Computed values

1. monoclinic Mo3S3Se2Te [Cm]: rVV10 (remark: doubtful) me* 0.69 m0
2. orthorhombic Al2ZrZn3Ir6 [Immm], (100) biaxial strain, ε = +0.75%: DFT (r2SCAN) volume per atom 14.3 Å^3/atom
3. tetragonal GaKPo2 [I4/mcm]: DFT (r2SCAN) me* 0.25 m0
4. antiperovskite PbSr3O [Pm-3m], (110) biaxial strain, ε = +2%: vdW-DF2 volume per atom 30.4 Å^3/atom; vs measured: unstrained PbSr3O (Pm-3m): volume 27.32 Å³/atom (diffraction)
5. MgCu2O3 [Pmmn]: hybrid DFT (HSE06) volume per atom 10.1 Å^3/atom; vs measured: volume 9.94 Å³/atom (diffraction)
6. hexagonal barium disilicide [P6/mmm], +1% strain applied along the [11-20] axis: DFT (r2SCAN) (remark: without LO-TO splitting) highest phonon wavenumber at q = 0 (without LO–TO splitting) 426 cm-1; vs measured: BaSi2 (orthorhombic, Pnma): highest zone-centre phonon 486 cm⁻¹ (film, Raman microscopy)
7. chalcopyrite CuGaSe2 [I-42d]: LAK (remark: doubtful: it includes the strain energy of another functional's geometry) formation enthalpy -0.61 eV/atom; vs measured: formation enthalpy -316.6 kJ/mol, or -0.8203 eV/atom
8. rhombohedral MoNiF6 [R-3]: MACE-MPA-0 (machine-learned potential) (remark: without LO-TO splitting) highest phonon wavenumber at q = 0 (without LO–TO splitting) 584 cm-1
9. monoclinic Zn2Cd2Se3Te [Pm], strained +4.5% in shear between [001] and [010]: DFT (r2SCAN) strain energy Es 3.249 meV/atom, shearing stress 0.850 GPa
10. tetragonal NiNb2 [I4/mcm], (100) biaxial strain, ε = +2.4%: WC DOS near EF (about ±0.2 eV) 1.196 states/eV per atom
11. cubic ZnBe3Se4 [P-43m], (110) biaxial strain, ε = +0.5%: LDA+SOC theoretical E_gap 2.42 eV
12. hexagonal Ti2Ge [P-62m]: r²SCAN+SOC formation enthalpy -0.68 eV/atom
13. orthorhombic tridymite (silica) [C2221]: DFT (PBEsol) lowest zone-centre optic mode frequency (negative when imaginary) 40.90 cm-1
14. monoclinic C2F6S [P21/m], external pressure of 4 GPa: rVV10 volume per atom 11.4 Å^3/atom
15. hexagonal InNiTi [P63/mmc]: r²SCAN+rVV10 formation enthalpy -0.29 eV/atom
16. orthorhombic Al3PtNb2 [Cmmm], (001) biaxial strain, ε = +2%: r²SCAN+rVV10 DOS near EF (about ±0.2 eV) 0.400 states/eV per atom
17. orthorhombic Al5PAsSb3 [Imm2], external pressure of 2 GPa: evGW0@r²SCAN theoretical direct band gap 1.693 eV
18. rhombohedral Al2GaInP4 [R3m]: DFT (r2SCAN) theoretical direct band gap 1.709 eV
19. tetragonal Al2CuNiIr2Ti2 [P-4m2]: DFT (PBEsol) resistivity ρ at 300 K 67.0 uOhm cm
20. cubic Cr3Ge [Pm-3n], (111) biaxial strain, ε = -4.5%: CHGNet 0.3.0 (machine-learned potential) strain energy Es 31.51 meV/atom, average of the two in-plane principal stresses (tension taken as positive) -9.597 GPa
21. orthorhombic La2MgNa [Pmm2]: PET-OMat-S (machine-learned potential) formation enthalpy 0.10 eV/atom
22. rhombohedral RbSbTe2 [R-3m]: PET-OMat-S (machine-learned potential) Hill shear modulus 13.55 GPa, polycrystalline Young's modulus (Hill) 34.33 GPa, stiffness matrix element C11 45.26 GPa, stiffness matrix element C12 11.23 GPa, stiffness matrix element C13 17.33 GPa, stiffness matrix element C33 38.87 GPa
23. monoclinic InB3As2SbP [Pm]: HISS DOS near EF (about ±0.2 eV) 0.136 states/eV per atom
24. rhombohedral Zn3BeS4 [R3m]: DFT (PBEsol) total (electronic + ionic) dielectric constant 8.7